DFT results

DFT-r2SCAN predicts that VWO₅ (#107) (lattice parameters set to SnWO₅ values) has a net magnetic moment of 0.14 μB/atom.

DFT-PBEsol predicts that NaN₃ (#12) has a lattice constant a of 6.242 Å, a lattice constant b of 3.655 Å, a lattice constant c of 5.354 Å, a density of 1.869 g/cm³, a mean distance to the nearest neighbour of 1.506 Å and a β of the conventional cell of 108.9 °. Experimentally, NaN3 (C2/m) has a = 6.211, b = 3.658, c = 5.323 Å (on the paper's own axes). Experimentally, NaN3 (R-3m) has a density of 1.8 g/cm³.

DFT (LDA) gives TaW₃Mo₂ (#8) a density of states within about 0.2 eV of the Fermi level of 0.422 states/eV per atom.

DFT-PBE gives CdNiO₂ (#166) (ε_biax = +1.2% in the (0001) plane) a net magnetic moment of 0.00 μB/atom.